Computed values

wesselsite (CuSrSi4O10) / r²SCAN / highest phonon frequency: 1292 cm-1 / mean phonon frequency: 493 cm-1 / Debye temperature of the mean phonon frequency: 945 K / widest phonon gap: 180 cm-1 / zero point energy: 91.6 meV/atom / isochoric specific heat at 298 K: 0.612 J/(g K)
tetragonal NiLaSi (#109) / r²SCAN / highest phonon frequency: 311 cm-1 / mean phonon frequency: 164 cm-1 / Debye temperature of the mean phonon frequency: 314 K / widest phonon gap: 42 cm-1 / zero point energy: 30.4 meV/atom / isochoric specific heat at 298 K: 0.311 J/(g K) [lab value: Debye temperature 230 K (polycrystal, calorimetric, T³ term of the low-temperature heat capacity)]
monoclinic FeCoF4 (#14) / r2SCAN+U / highest phonon frequency: 530 cm-1 / highest longitudinal phonon frequency at gamma: 530 cm-1 / mean phonon frequency: 265 cm-1 / Debye temperature of the mean phonon frequency: 508 K / widest phonon gap: 0 cm-1 / zero point energy: 49.2 meV/atom
LaO2 (P-1) / r²SCAN / highest phonon frequency: 1170 cm-1 / mean phonon frequency: 277 cm-1 / Debye temperature of the mean phonon frequency: 532 K / widest phonon gap: 630 cm-1 / zero point energy: 51.5 meV/atom / isochoric specific heat at 298 K: 0.370 J/(g K)